Within EAM (force field), Al (space group I4/mmm, tetragonal) is found to have a volume of 16.4 Å³ per atom. Experiment gives Al (Fm-3m) a volume of 16.41 Å³/atom (diffraction). Nb3V2N5 (space group Cm) was studied in MACE-MPA-0 (machine-learned potential), where its volume equals 10.2 Å³ per atom. The (112̄0) face of IrRhNi₂Al₄ (space group R3̄m, rhombohedral) (film thickness 8.3 Å) was studied in DFT-PBEsol, where its surface energy equals 1.71 J/m². Within HSEsol, Au2CuPbTe4 (space group Fmm2) is found to have a volume of 29.9 Å³ per atom. VSnPt₂Se₈ (space group C2/m, monoclinic) was studied in r²SCAN+rVV10 (remark: doubtful: differences from other cells or methods may come from unequal k-meshes, smearings or other settings), where its spin polarisation near the Fermi level equals 40.22 %. Within DFT-r2SCAN, Sc3BiTe2 (space group I4/mmm) is found to have a density of states within about 0.2 eV of the Fermi level of 0.639 states/eV per atom. Within DFT-r2SCAN, the (001) face of TlZnCl₃ (space group C2/m, monoclinic) (film thickness 9.7 Å) is found to have an ionization potential of 7.34 eV. Within DFT-HSE06, CoCu₈ (space group Immm, orthorhombic) (remark: doubtful) is found to have a volume of 12.1 Å³ per atom. A neutral vacancy on the P sublattice (V_P) (site 3 of 3) in InGa₆P₇ (space group R3, rhombohedral) (28-atom cell, μ_i = μ_i(pure element)) was studied in DFT-PBEsol, where its defect formation energy equals 3.09 eV. Within DFT-PBEsol, the (100) face of Ag₂Cu₃ (space group P4/mmm, tetragonal) (film thickness 6.9 Å) is found to have a calculated band gap of 0.00 eV. Ge-site Sb (Sb_Ge) in Sc₄GeTe₃ (space group Cmmm, orthorhombic) (site fraction 1/4) was studied in DFT-r2SCAN, where its lattice constant a equals 8.288 Å, its lattice constant b equals 11.68 Å, its lattice constant c equals 4.099 Å, its mean distance from the doped site to its 6 nearest neighbours equals 2.902 Å and its change in volume per atom equals 1.215 %. Within DFT-PBEsol, the (110) surface of Pb3Sn3SeTe5 (space group P2/m) (7.7 Å film) is found to have a surface energy of 0.37 J/m². Within PET-OMat-S (machine-learned potential), α′-Ag3In (space group Pm-3m) is found to have a volume of 19.0 Å³ per atom. Measurements on it find a volume of 17.79 Å³/atom (diffraction). Within DFT (LDA), K₂NiF₆ (space group Fm3̄m, cubic) is found to have a volume of 12.9 Å³ per atom. Y-site Ba (Ba_Y) in A-type Y₂O₃ (space group P3̄m1, trigonal) (site fraction 1/18) was studied in DFT-PBEsol, where its net spin moment of the cell equals 0.925 μB and its largest spin moment on one atom equals 0.083 μB. The (110) surface of RbKNaSb (space group F-43m) (5.8 Å film) was studied in HISS, where its ionization potential equals 2.11 eV. The (100) face of baddeleyite-type HfO₂ (film thickness 5.0 Å) was studied in r²SCAN+SOC, where its ionization potential equals 7.62 eV. S-site As (As_S) (next to 3 Ba and 3 Ca) in Ba₂CaS₃ (space group P3̄m1, trigonal) (site fraction 1/12) was studied in DFT-r2SCAN, where its net spin moment of the cell equals 0.998 μB and its largest spin moment on one atom equals 0.335 μB. Within DFT-r2SCAN, the (112̄0) face of MgSnF₆ (space group R3̄, rhombohedral) (film thickness 13.3 Å) is found to have an electron affinity of 4.22 eV. Within DFT-HSE06, V₃Ni₅ (space group Pbam, orthorhombic) is found to have a density of states within about 0.4 eV of the Fermi level of 0.617 states/eV per atom. Pd₃Ni₂ (space group C2/c, monoclinic) was studied in DFT-PBEsol, where its density of states within about 0.2 eV of the Fermi level equals 1.567 states/eV per atom, its spin polarisation near the Fermi level equals -77.50 %, its shear modulus (Hill average) equals 69.75 GPa, its Young's modulus (Hill average) equals 188.2 GPa, its largest spin moment on one atom equals 0.862 μB and its Poisson's ratio (Hill average) equals 0.349. Within DFT-HSE06, Ca₂Cu₃Ga (space group P6₃/mmc, hexagonal) is found to have a density of states within about 0.4 eV of the Fermi level of 0.335 states/eV per atom. Sc2Hf3N4 (space group P-3m1) was studied in PET-OMAD-S (machine-learned potential), where its elastic constant C44 equals 110.4 GPa, its Poisson's ratio (Hill average) equals 0.239, its longitudinal speed of sound in a polycrystal equals 5.975 km/s, its transverse speed of sound in a polycrystal equals 3.501 km/s and its elastic Debye temperature equals 497.9 K. Within DFT-PBEsol, the (100) face of CaPd₂Sn (space group Pna2₁, orthorhombic) (film thickness 3.7 Å) is found to have a work function of 3.35 eV.